Computed values

compound & symmetry & functional & result & observed \\
\hline
ZrVO4 & I41/a & r2SCAN+U & magnitude of the V quadrupole coupling constant 2.92 MHz; highest pure quadrupole resonance frequency of vanadium 0.625 MHz; main component V$_{zz}$ of the EFG tensor at O -3.13 ×10²¹ V/m²; quadrupole asymmetry parameter for oxygen 0.95; magnitude of the O quadrupole coupling constant 1.94 MHz; highest pure quadrupole resonance frequency of oxygen 0.516 MHz & - \\
Rb$_{3}$TiCl$_{4}$F$_{2}$ & I4/mmm & r2SCAN+U+rVV10 & mean atomic volume 27.5 Å^3/atom & - \\
Ba2Ga4AlGe3 & P-4m2 & r²SCAN & per-atom electron population of the occupied Al(3p) states 2.1; occupied Al 3p band centre relative to E$_{F}$ -3.53 eV; per-atom electron population of the occupied Ge(4s) states 1.4; occupied Ge 4s band centre relative to E$_{F}$ -8.71 eV; per-atom electron population of the occupied Ge(4p) states 2.9; occupied Ge 4p band centre relative to E$_{F}$ -3.49 eV & - \\
Sr$_{3}$Fe$_{2}$RhO$_{9}$ & P-3m1 & r2SCAN+U shifted to the HSE06 gap & zero-frequency electronic refractive index 3.15; high-frequency relative permittivity 9.95; n at 589 nm 2.47; long-wavelength refractive-index anisotropy 0.007; optical anisotropy Δn (589 nm) 1.001; energy at which direct absorption first reaches 1 per micrometre 0.87 eV & - \\
C$_{4}$H$_{8}$CuN$_{4}$O$_{8}$ & C2/c & r2SCAN+rVV10 & main component V$_{zz}$ of the EFG tensor at Cu -15.3 ×10²¹ V/m²; quadrupole asymmetry parameter for copper 0.23; magnitude of the Cu quadrupole coupling constant 81.3 MHz; highest pure quadrupole resonance frequency of copper 41.0 MHz & - \\
Ba2CeThN4 & P2/m & r²SCAN & distance to the convex hull 36 meV atom⁻¹; cohesive energy 5.46 eV atom⁻¹; theoretical density 7.55 g/cc; heat of formation with spin-orbit effects included -1.319 eV atom⁻¹ & - \\
SrUO$_{2}$(SeO$_{3}$)$_{2}$ & P-1 & r²SCAN & mean atomic volume 16.5 Å^3/atom & volume 16.19 Å³/atom (diffraction) \\
Hf$_{4}$InC$_{3}$ & P6$_{3}$/mmc & r²SCAN & unscreened plasma frequency 3.30 eV; root-mean-square Fermi velocity 5.92 ×10⁵ m/s; bulk resistivity × electron mean free path 27.3 ×10⁻¹⁶ Ω m²; lowest Drude plasma frequency 1.72 eV; ω$_{p}$,max 3.85 eV; ρ × λ (best axis) 20.4 ×10⁻¹⁶ Ω m² & - \\